1. Ag2AlBS4 (I-4): r²SCAN formation energy from the elements -0.6 eV per atom
2. pyrite-type palladium diantimonide, (210)-oriented surface: r²SCAN specific surface energy 0.8 J/m2
3. orthorhombic Sr2Ge (Pnma), carriers: holes: HSE06 without spin-orbit coupling, at 300 K HSE06 hole DOS effective mass without spin-orbit coupling 1.34 m_0
4. CuCdGaS3 (C2221), (130) surface: r²SCAN specific surface energy 0.5 J/m2
5. ErNi2P2 (I4/mmm): r2SCAN+rVV10 (remark: 4f moments left out) net magnetization 0.0 Bohr magnetons per atom
6. Sc4NiRh (I422), (332) surface: r²SCAN electron work function 3.5 eV
7. ScTi2N2 (R-3m): r²SCAN ω_max(Γ) without LO-TO splitting 542 cm⁻¹, lowest optic-mode frequency ω_opt,min 148 cm⁻¹, r.m.s. frequency √⟨ω²⟩ of the vibrational modes 359 cm⁻¹
8. Li2SO4 (P21/c): r2SCAN+rVV10 calculated VBM–CBM gap 6.6 eV
9. Be2Si2AsP3 (C2): PBEsol, on the structure from r2SCANh electronic dielectric constant calculated with PBEsol 9.97
10. HfMoAl6 (P4/mmm), (111)-oriented surface: r²SCAN specific surface energy 1.7 J/m2
11. Hf2NbMn3 (P63/mmc): r²SCAN formation energy from the elements -0.1 eV per atom
12. ordered chalcopyrite zinc tin phosphide: r2SCAN, Reuss's bound at 300 K r2SCAN Reuss-averaged bulk modulus at room temperature 71.5 GPa [observed: bulk modulus = 69.4 GPa (chalcopyrite, 298 K)]
13. Sr2NiNbO6 (I4/m): r²SCAN photon-energy span of the hyperbolic band 0.00 eV, C*_ab 8, color coordinate L* 47, CIELAB a* -2, color coordinate b* -8, lowest plasma energy E_p over electric-field directions 1.72 eV
14. AgBi2Se3Cl (P21/m): Boltzmann equation in r2SCAN+rVV10 mean relative spectral width of the phonon modes at room temperature from Boltzmann transport theory at the r²SCAN level 8.87 %
15. Gd2Ni7 (R-3m): r2SCAN, at 300 K with vibrations mean atomic volume at room temperature (r²SCAN, lattice vibrations included) 14.11 Å³/atom [observed: volume = 14.26 Å³/atom (diffraction)]
16. CuCd2GaS4 (Cm): r²SCAN ρ_calc 4.62 g/cm3, E_hull (compound itself excluded from the hull) 74 meV/atom, crystal binding energy relative to isolated atoms 3.27 eV per atom